HISS gives Sr2CuO3 (Immm, No. 71) (+1% strain applied along the [001] axis) a computed electronic band gap of 0.0 eV. Experiment gives unstrained Sr2CuO3 (single-chain cuprate, Immm) a band gap of 1.5 eV.
HSE06 gives MoN2 (P-6m2, No. 187) (external pressure of 10 GPa) a computed electronic band gap of 1.3 eV.
optPBE-vdW predicts that orthorhombic SiS2 (Ibam) has a computed electronic band gap of 2.7 eV.
optB88-vdW gives V3Mo3Au2 (R32, No. 155) a computed electronic band gap of 0.0 eV.
r²SCAN+D3(BJ) gives In2GaTeSe2 (P3m1) (-1.6% uniaxial strain along [11-20]) a computed electronic band gap of 0.4 eV.
PBEsol+U predicts that LiNbO3-type MgTiO3 (-0.5% strain applied along the [0001] axis) has a computed electronic band gap of 3.7 eV. Experimentally, unstrained MgTiO3 (R-3) has a band gap of 3.7 eV (298 K).
r2SCAN gives In3Ga2Al2P7 (I-4m2) a computed electronic band gap of 1.7 eV.
MS0 gives cubic diamond (C) ((110) biaxial strain, ε∥ = +2.4%, ε⊥ = 0) a computed electronic band gap of 4.8 eV. In experiments on unstrained C (diamond, Fd-3m), the band gap is 5.4 eV (298 K).